HSE06 run on cubic intermetallic CdRhNiIn (space group F-43m) finished: near-Fermi-level density of states (DOS, window half-width ≈ 0.2 eV) = 0.460 states/eV per atom, ⟨vF⟩ = 5.761 10⁵ m/s, C11 = 124.8 GPa, C12 = 154.2 GPa, C44 = 78.95 GPa
SG4 run on InAl3P2SbAs (space group Amm2), at 4.5 GPa finished: volume per atom = 23 Å³ per atom
SCAN0 run on Hg3Zn5S5Se3 (space group P3m1), -2.4% biaxial strain in the (0001) plane finished: theoretical energy gap = 1.2 eV
r²SCAN+D3(BJ) run on rhombohedral Pt3Te5Se (space group R3) (remark: without LO-TO splitting) finished: highest phonon wavenumber at q = 0 (without LO–TO splitting) = 179 cm⁻¹
PBEsol run on BaEu4Ca (space group P4/mmm) finished: magnetization M = 5.1 Bohr magnetons per atom
PBEsol run on Tl2HSeBr (space group P21/m) finished: volume per atom = 26 Å³ per atom
PBEsol run on monoclinic ordered Mg0.4Cd0.6S (space group Cm) finished: static dielectric constant ε0 = 8
HSE06 run on MgCu2GeTe4 (space group I-42m) finished: theoretical smallest direct gap = 0.931 eV
HSE06 run on monoclinic ordered SnS0.4Se0.2Te0.4 (space group C2/m), cell parameters taken from Pb5S2SeTe2 finished: theoretical energy gap = 0.3 eV
HSE06 run on cubic CaIn2O4 (calcium indium oxide) (space group Fd-3m) finished: theoretical smallest direct gap = 3.565 eV [experimental value: CaIn2O4 (orthorhombic, Pnma): band gap 3.88 eV (powder, diffuse reflectance)]
PET-OMat-S (machine-learned potential) run on trigonal HfTiVN3 (hafnium titanium vanadium nitride) (space group P3m1), (0001) biaxial strain, ε = -1.6% finished: min. optical phonon freq. at Γ (imag. as negative) = 122.8 cm⁻¹
HSE06 run on TaCo2B4 (space group Immm) finished: formation energy = -0.4 eV per atom
PBEsol run on tetragonal intermetallic Nb2CoAl8 (space group P4/mmm) finished: resistivity ρ at 300 K = 38 μΩ-cm
BLYP run on monoclinic MgAg2GeSSe3 (space group Cm), cell parameters taken from MgAg2SiSSe3 (remark: doubtful: the gap is so narrow that the bands may be crossed or inverted) finished: theoretical energy gap = 0.1 eV
PBEsol run on rhombohedral CaIn2SnO6 (calcium indium tin oxide) (space group R3), 12 GPa finished: volume per atom = 12 Å³ per atom
PBEsol run on orthorhombic FrPtH2 (francium platinum hydride) (space group Cmcm) finished: transverse acoustic velocity vT in polycrystalline form = 0.965 km/s, Debye temperature ΘD from the average sound velocity = 114.2 K